Simulation summary

PET-OMat-S (machine-learned potential) predicts that Co2Ni2Pt [R-3m, No. 166] has an E_form of 0.04 eV/atom. mBJ gives C2HfSi [P63mc, No. 186] ((0001) in-plane biaxial strain of +1.6%) (remark: doubtful) a m_h* (harmonic average over directions) of 1.624 mₑ. PBEsol predicts that NiZnTi2O6 [R3] (remark: doubtful) has a calculated energy band gap of 1.16 eV. EAM (force field) gives Cu3Ni [I4/mmm, No. 139] (remark: without LO-TO splitting) a highest optical phonon frequency at Γ of 289 1/cm. LAK gives a sheet of WSeS (+2.25% uniaxial strain along a shortest lattice vector, other dimensions held) (remark: doubtful) an ionization potential of 5.43 eV. Tersoff (force field) gives 4H-CSi [P63mc, No. 186] (+2% uniaxial deformation along [11-20], cell otherwise fixed) a lowest Γ-point phonon frequency excluding acoustic modes (imaginary reported as negative) of 212.0 1/cm. PBEsol predicts that SnCd2F6 [Cmmm] (remark: doubtful: it includes the strain energy of another functional's geometry) has a configurational energy (I4/mmm ordering taken as zero) of -1.921 meV atom⁻¹. EAM (force field) gives CoPt2Ni [Pmmm] a shear modulus (VRH average) of 60.91 GPa, a VRH Young's modulus of 167.5 GPa, a Poisson's ratio from the Hill-averaged bulk and shear moduli of 0.375, a longitudinal sound velocity v_l (polycrystalline) of 4.294 km/s, a transverse wave speed c_T in a polycrystalline solid of 1.919 km/s and a Debye temperature from elastic constants of 275.9 K. MACE-MPA-0 (machine-learned potential) predicts that AlIn2N3 [Cm, No. 8] has an E_form of -0.40 eV/atom. r²SCAN gives Ba2O9PbTi3 [P-3m1, No. 164] an E_form of -3.11 eV/atom. RPBE gives Cr4GeS8 [F-43m, No. 216] (same cell size and shape as V4GeS8) a calculated energy band gap of 0.00 eV. rev-vdW-DF2 gives CuO2Zn [P4mm, No. 99] a volumetric mass density of 5.528 g/cm^3, a ⟨d_NN⟩ of 1.969 Å, a lattice parameter a of 3.870 Å, a lattice parameter c of 3.227 Å and an average distance from the Cu site to its 4 nearest neighbors of 1.953 Å. MACE-MPA-0 (machine-learned potential) predicts that ordered W0.5Mo0.5 [Cmmm, No. 65] ((001) in-plane biaxial strain of -2.4%) has a mean atomic volume of 15.5 A^3/atom. As measured, Ru (P63/mmc) has a volume of 13.55 Å³/atom (diffraction). PBEsol gives Ru [Im-3m] a mean atomic volume of 13.8 A^3/atom. PET-OMAD-S (machine-learned potential) gives hexagonal O3W [P6/mmm, No. 191] a shear modulus (VRH average) of 111.2 GPa, a VRH Young's modulus of 275.7 GPa, an elastic constant C11 of 370.6 GPa, an elastic constant C12 of 86.05 GPa, an elastic constant C13 of 30.89 GPa and an elastic constant C33 of 567.8 GPa. PBE+D3(BJ) gives PtSe4Zr [P-3m1, No. 164] (uniaxial [11-20] strain of -2%) a mean strain normal to the load axis of 0.531 %. PBE predicts that CuInO [Cmme, No. 67] (remark: doubtful) has a DOS near E_F (about ±0.2 eV) of 0.076 states/eV per atom. r2SCAN+rVV10 predicts that FeMnNi3Pd3 [P4mm, No. 99] ((001) in-plane biaxial strain of -1.5%) has a calculated energy band gap of 0.00 eV. Experimentally, CsPbF3 (Pm-3m) has a volume of 22.12 Å³/atom (diffraction). PET-OMAD-S+D3(BJ) (machine-learned potential) gives cubic CsPbF3 [Pm-3m] a mean atomic volume of 21.8 A^3/atom. PBE predicts that NbP [I41md, No. 109] ((100) in-plane biaxial strain of -4.5%) has a mean atomic volume of 15.2 A^3/atom. PBEsol gives As2Ga2InSb [Imm2, No. 44] ((001) in-plane biaxial strain of -1%) a lowest Γ-point phonon frequency excluding acoustic modes (imaginary reported as negative) of 41.43 1/cm. PBEsol predicts that BaO6SnSrZr [F-43m, No. 216] has an E_form of -2.85 eV/atom. rSCAN gives Bi2SbS3 [P-3m1] (remark: doubtful: it includes the strain energy of another functional's geometry) an E_form of -0.03 eV/atom. CHGNet 0.3.0 (machine-learned potential) predicts that ordered PbSe0.75S0.25 [Pm-3m, No. 221] has a lowest Γ-point phonon frequency excluding acoustic modes (imaginary reported as negative) of -50.11 1/cm. PBE+D3(BJ) predicts that InGaSe2Te [R3m] has a mean atomic volume of 24.6 A^3/atom. As measured, unstrained O2Si (P42/mnm) has an optical gap of 8.75 eV (single crystal, 290 K, optical absorption threshold). PBE+D4 predicts that beta-cristobalite O2Si [I-42d, No. 122] ((001) in-plane biaxial strain of +1%) has a calculated lowest direct band-gap energy E_dir of 5.944 eV. LDA gives GeO6Si2 [C2, No. 5] ((010) in-plane biaxial strain of +3.6%) a mean atomic volume of 12.4 A^3/atom. Stillinger-Weber (force field) gives ordered ZnSe0.5Te0.5 [R3m, No. 160] a lowest Γ-point phonon frequency excluding acoustic modes (imaginary reported as negative) of 76.18 1/cm. Measurements on NaO5V2 (alpha' high-temperature orthorhombic, Pmmn) find a = 11.316, b = 3.611, c = 4.797 Å (300 K, X-ray diffraction, on the paper's own axes). Measurements on NaO5V2 (α', Pmn21) at ambient pressure find a density of 3.47 g/cm³ (X-ray density from lattice constants). PBEsol predicts that NaO5V2 [Pmmn, No. 59] (under 3 GPa) has a lattice parameter a of 3.596 Å, a lattice constant b of 11.24 Å, a lattice parameter c of 4.469 Å, a volumetric mass density of 3.767 g/cm^3, a ⟨d_NN⟩ of 1.812 Å and a shortest V–neighbor distance in the first coordination shell of 1.622 Å. PBEsol predicts that Mg2TiSiO6 [R3] (-1.2% uniaxial strain along [11-20]) has a calculated energy band gap of 3.36 eV. PBEsol+U predicts that hexagonal Gd2O3 (uniaxial [0001] strain of +2.4%) has a maximum local spin moment of 6.996 μ_B. As measured, unstrained CoMnSi (Pnma) has an ordered moment of 2.2 μB (for Mn, roughly, in the non-collinear state). PBE gives orthorhombic CoMnSi [Pnma, No. 62] (sheared by +1.5% between the [010] and [100] axes) a DOS near E_F (about ±0.4 eV) of 0.650 states/eV per atom, a spin polarization around the Fermi energy of -24.76 %, a maximum local spin moment of 2.931 μ_B, an elastic strain energy of 0.934 meV atom⁻¹ and a stress in shear of 1.660 GPa.